## As2 He1 O3 in Fd-3m
r2SCAN+rVV10 shifted to the HSE06 gap results
static index of refraction (electronic only): 1.83
ε_inf: 3.34
index of refraction at 589 nm: 1.86
Abbe value: 34
photon energy hν at the 1 per micron onset of direct absorption: 5.51 eV
theoretical absorption onset relative to the band gap: 0.23 eV

## CdCrO4 in C2/m
r2SCAN shifted to the HSE06 gap results
static index of refraction (electronic only): 2.08
ε_inf: 4.34
index of refraction at 589 nm: 2.17
birefringence in the long-wavelength limit: 0.059
birefringence at 589 nm: 0.059
Abbe value: 16

## Cu1 Sc1 Se3 Sr1 in Pnma
r2SCAN shifted to the HSE06 gap results
static index of refraction (electronic only): 2.64
ε_inf: 6.99
index of refraction at 589 nm: 2.97
birefringence in the long-wavelength limit: 0.177
birefringence at 589 nm: 0.397
photon energy hν at the 1 per micron onset of direct absorption: 2.12 eV

## Cr1 F6 K1 in R-3
r2SCAN+U shifted to the HSE06 gap results
static index of refraction (electronic only): 1.69
ε_inf: 2.87
index of refraction at 589 nm: 1.75
birefringence in the long-wavelength limit: 0.008
birefringence at 589 nm: 0.011
Abbe value: 16

## K2 Pb1 Sb2 Sn1 in P3m1
r2SCAN+rVV10 shifted to the HSE06 gap results
static index of refraction (electronic only): 4.66
ε_inf: 21.7
index of refraction at 589 nm: 3.96
birefringence in the long-wavelength limit: 0.146
birefringence at 589 nm: 0.614
photon energy hν at the 1 per micron onset of direct absorption: 0.79 eV

## Ag1 Br6 Fr2 Lu1 in Fm-3m
r2SCAN+rVV10 shifted to the HSE06 gap results
static index of refraction (electronic only): 1.89
ε_inf: 3.56
index of refraction at 589 nm: 1.93
Abbe value: 29
photon energy hν at the 1 per micron onset of direct absorption: 4.77 eV
theoretical absorption onset relative to the band gap: 0.44 eV

## Cu1 H3 Li2 in C2/c
r2SCAN shifted to the HSE06 gap results
static index of refraction (electronic only): 2.20
ε_inf: 4.82
index of refraction at 589 nm: 2.34
birefringence in the long-wavelength limit: 0.189
birefringence at 589 nm: 0.281
Abbe value: 10

## Se11 Ta2 Tl4 in P-1
r2SCAN+rVV10 shifted to the HSE06 gap results
static index of refraction (electronic only): 3.04
ε_inf: 9.25
index of refraction at 589 nm: 3.84
birefringence in the long-wavelength limit: 0.156
birefringence at 589 nm: 0.249
photon energy hν at the 1 per micron onset of direct absorption: 1.72 eV

## Bi1 S3 Sb1 in Pnma
r2SCAN shifted to the HSE06 gap + spin-orbit coupling results
static index of refraction (electronic only): 3.40
ε_inf: 11.6
index of refraction at 589 nm: 4.17
birefringence in the long-wavelength limit: 0.351
birefringence at 589 nm: 0.542
photon energy hν at the 1 per micron onset of direct absorption: 1.54 eV

## sodium perchlorate in Pnma
r2SCAN shifted to the HSE06 gap results
static index of refraction (electronic only): 1.57
ε_inf: 2.46
index of refraction at 589 nm: 1.58
birefringence in the long-wavelength limit: 0.008
birefringence at 589 nm: 0.009
Abbe value: 77
experiment: NaClO4 (Cmcm): refractive index = 1.4617 (at 589 nm, anisotropic crystal), size of the birefringence = 0.012

## cadmium diphosphide in I4122
r2SCAN shifted to the HSE06 gap results
static index of refraction (electronic only): 3.12
ε_inf: 9.74
index of refraction at 589 nm: 3.60
birefringence in the long-wavelength limit: 0.193
birefringence at 589 nm: 0.289
photon energy hν at the 1 per micron onset of direct absorption: 2.29 eV
experiment: CdP2 (P43212): refractive index = 3.422 (single crystal, at 632.8 nm, in the basal plane, 293 K); CdP2 (tetragonal): electronic permittivity = 8.1 (single crystal, in the basal plane, 300 K, infrared reflectivity oscillator fit)

## Cu3 O2 Rb1 in P-3m1
r2SCAN shifted to the HSE06 gap results
static index of refraction (electronic only): 2.04
ε_inf: 4.18
index of refraction at 589 nm: 2.18
birefringence in the long-wavelength limit: 0.379
birefringence at 589 nm: 0.509
Abbe value: 8.3

## Ir1 Se1 Sn1 in P21/c
r2SCAN shifted to the HSE06 gap results
static index of refraction (electronic only): 4.12
ε_inf: 17.0
index of refraction at 589 nm: 4.80
birefringence in the long-wavelength limit: 0.106
birefringence at 589 nm: 0.705
photon energy hν at the 1 per micron onset of direct absorption: 1.39 eV

## plutonium(III) oxysulfide in P-3m1
r2SCAN shifted to the HSE06 gap results
static index of refraction (electronic only): 2.57
ε_inf: 6.60
index of refraction at 589 nm: 3.05
birefringence in the long-wavelength limit: 0.213
birefringence at 589 nm: 0.752
photon energy hν at the 1 per micron onset of direct absorption: 2.28 eV

## Mg3(BO3)2 in Pnnm
r2SCAN shifted to the HSE06 gap results
static index of refraction (electronic only): 1.63
ε_inf: 2.67
index of refraction at 589 nm: 1.65
birefringence in the long-wavelength limit: 0.022
birefringence at 589 nm: 0.022
Abbe value: 81
experiment: refractive index = 1.6748 (at 589 nm, greatest principal value, 298 K)

## Co2GeF8 in P-1
r2SCAN+U shifted to the HSE06 gap results
static index of refraction (electronic only): 1.52
ε_inf: 2.31
index of refraction at 589 nm: 1.53
birefringence in the long-wavelength limit: 0.014
birefringence at 589 nm: 0.014
Abbe value: 69